DFT results

r2SCAN gives Al2WO5 (C2/m, No. 12) a formation energy of -2.79 eV per atom.
HSE06 gives CsClO4 (I-4) a calculated least direct gap of 7.74 eV.
r²SCAN+rVV10 predicts that NaSrCd2GeBi (P-3m1, No. 164) has a magnetic moment of 0.00 μB per atom.
r²SCAN+rVV10 predicts that Zn2SnAs2Te (P3m1, No. 156) has a density of 5.61 g/cm³, an energy above competing phases of 42 meV/atom, a cohesive energy of 2.88 eV/atom and a states at Fermi level of 0.02 per eV per atom.
r2SCAN predicts that Mn6TeO12 (R-3, No. 148) has a formation energy of -1.83 eV per atom.
r2SCAN gives Cd7CoCr22S40 (C2, No. 5) a shear modulus of 35 GPa and a Young's modulus of 92 GPa.
r²SCAN+U gives NiMn2WO6 (R3, No. 146) a largest atomic moment of 4.15 μB, a magnetisation of 0.00 T and a lead of parallel spins over the best other order of -29 meV per magnetic atom.
HSE06 predicts that orthorhombic FeGaO3 (Pna21, No. 33) has a calculated band gap of 3.66 eV. Measurements on it find a band gap of 2.2 eV (orthorhombic Pna21, powder, 300 K, UV-vis diffuse reflectance).
r²SCAN+rVV10 predicts that CoNi2Zn2P2S2 (R-3m, No. 166) (remark: the magnetic order is undecided) has a magnetic moment of 0.15 μB per atom.
r²SCAN, quasi-harmonic to first order gives Co2Ni4Si3 (Pnma, No. 62) a mean linear thermal expansion at 300 K by r2SCAN of 10.5 10⁻⁶/K, a mean linear thermal expansion from 300 to 1000 K by r2SCAN of 11.5 10⁻⁶/K, a mean Grüneisen parameter at 300 K by r2SCAN of 1.88, a thermal pressure coefficient at 300 K by r2SCAN of 6.52 MPa/K, a thermal expansion along a at 300 K by r2SCAN of 9.7 10⁻⁶/K and a thermal expansion along b at 300 K by r2SCAN of 12.1 10⁻⁶/K.
r2SCAN gives the (113) ZrIr4Zn surface (P4/mmm, No. 123) a work function of 4.77 eV.
r²SCAN+rVV10 predicts that GeSe3S (P1, No. 1) has a volume of 25.9 Å³ per atom.
SCAN predicts that SiI2F2 (Fmm2, No. 42) has a density of 3.33 g/cm³.
r2SCAN gives NaAuHfO3 (Pmma) a volume of 14.8 Å³ per atom.
r2SCAN gives Au7Sn2C (P-1, No. 2) a density of 14.31 g/cm³, an energy above competing phases of 40 meV/atom, a cohesive energy of 3.82 eV/atom and a states at Fermi level of 0.29 per eV per atom.
r2SCAN predicts that ZrSi2N4 (P6122, No. 178) has a volume of 11.4 Å³ per atom.